{"compound": "inverse perovskite Ti3InN", "method": "SOGGA", "average volume per atom [Å^3/atom]": 14.2}
{"compound": "orthorhombic W2Pd2AgAu", "space_group": "No. 74", "method": "GGA-PBEsol", "average volume per atom [Å^3/atom]": 15.6}
{"compound": "trigonal CdHgZn4O6", "space_group": "No. 156", "method": "MS0", "average volume per atom [Å^3/atom]": 13.5}
{"compound": "Mg2Hg2ZnTe5", "space_group": "I-4m2", "system": "-1% biaxial strain in the (001) plane", "method": "HSE", "calculated minimum direct energy gap [eV]": 1.292}
{"compound": "Ti8Co7Ir", "space_group": "I4/mmm", "system": "at 16 GPa", "method": "r²SCAN", "lattice constant a [Å]": 8.283, "lattice parameter c [Å]": 5.850, "ρ [g/cm³]": 8.173, "mean nearest-neighbour distance [Å]": 2.511, "smallest first-neighbour distance of titanium [Å]": 2.498, "distance from Ti to its farthest first-shell neighbor [Å]": 2.975}
{"compound": "Pd2PtCo5", "space_group": "Cmmm", "method": "GGA-PBEsol", "average volume per atom [Å^3/atom]": 12.3}
{"compound": "CdB2O4", "space_group": "I4/m", "system": "on the lattice of MgB2O4", "method": "mTASK", "electron effective mass m* [m0]": 0.61}
{"compound": "WMg6", "space_group": "Fm-3m", "method": "OFR2", "formation enthalpy [eV/atom]": 0.35}
{"compound": "Cu2Sc3AlO8", "space_group": "R-3m", "method": "LAK", "maximum site-projected spin moment [μB]": 0.735}
{"compound": "monoclinic PbHg2ZnSe4", "space_group": "No. 6", "method": "optB88-vdW", "average volume per atom [Å^3/atom]": 30.8}
{"compound": "monoclinic C24H14N2O2S2", "space_group": "No. 14", "method": "HSEsol", "remark": "doubtful", "electron effective mass m* [m0]": 4.30}
{"compound": "tetragonal CdO", "space_group": "No. 131", "method": "MS0", "average volume per atom [Å^3/atom]": 16.4, "experimental value": "CdO (Fm-3m): volume 12.95 Å³/atom (diffraction)"}
{"compound": "γ′-Pt3Al", "system": "(110)-plane biaxial strain: +1.6%", "method": "r²SCAN", "DOS near E_F (about ±0.2 eV) [states/eV per atom]": 0.667, "average band velocity magnitude at E_F [10⁵ m/s]": 3.958, "total energy per atom referenced to zero strain [meV per atom]": 9.835, "⟨σ_∥⟩ (tension positive) [GPa]": 6.433}
{"compound": "TaWSSe3", "space_group": "P-3m1", "system": "at 6 GPa", "method": "HSE06+D3(BJ)", "DOS near E_F (about ±0.4 eV) [states/eV per atom]": 0.281}
{"compound": "orthorhombic ordered Ba0.5Ca0.5CdBi2", "space_group": "No. 74", "method": "GGA-PBEsol", "average volume per atom [Å^3/atom]": 30.1}
{"compound": "cubic BrI", "space_group": "No. 216", "method": "M11-L", "calculated E_gap [eV]": 0.00}
{"compound": "rhombohedral TiPt2S3Se3", "space_group": "No. 146", "method": "GGA-PBEsol", "electron effective mass m* [m0]": 1.37}
{"compound": "orthorhombic CsRbNiI5", "space_group": "No. 44", "method": "optPBE-vdW", "magnetization M [μB/atom]": 0.12}
{"compound": "V3NiS6", "space_group": "R-3", "method": "r²SCAN", "formation enthalpy [eV/atom]": -0.97}
{"compound": "trigonal Co2Pt7", "space_group": "No. 162", "method": "SevenNet-0 (machine-learned potential)", "G_Hill [GPa]": 46.78, "Hill Young's modulus E_H [GPa]": 129.8, "elastic constant C11 [GPa]": 281.6, "elastic constant C12 [GPa]": 163.8, "elastic constant C13 [GPa]": 138.4, "elastic constant C33 [GPa]": 283.6}
{"compound": "tetragonal Ta4Mo", "space_group": "No. 87", "method": "PET-OMat-S (machine-learned potential)", "G_Hill [GPa]": 52.61, "Hill Young's modulus E_H [GPa]": 144.9, "elastic constant C11 [GPa]": 265.7, "elastic constant C12 [GPa]": 167.5, "elastic constant C13 [GPa]": 154.8, "elastic constant C33 [GPa]": 285.1}
{"compound": "CeCuPb", "space_group": "P63/mmc", "method": "r²SCAN", "remark": "doubtful: it relaxed to a cell whose proportions differ from the given one's by over 8%", "average volume per atom [Å^3/atom]": 25.2}
{"compound": "MgCdZnHgTe4", "space_group": "Pmm2", "system": "-2% uniaxial strain along [010]", "method": "r²SCAN", "electron effective mass m* [m0]": 0.10}
{"compound": "monoclinic K2SrCd2Te4", "space_group": "No. 12", "method": "MACE-MPA-0+D3(BJ) (machine-learned potential)", "average volume per atom [Å^3/atom]": 35.3}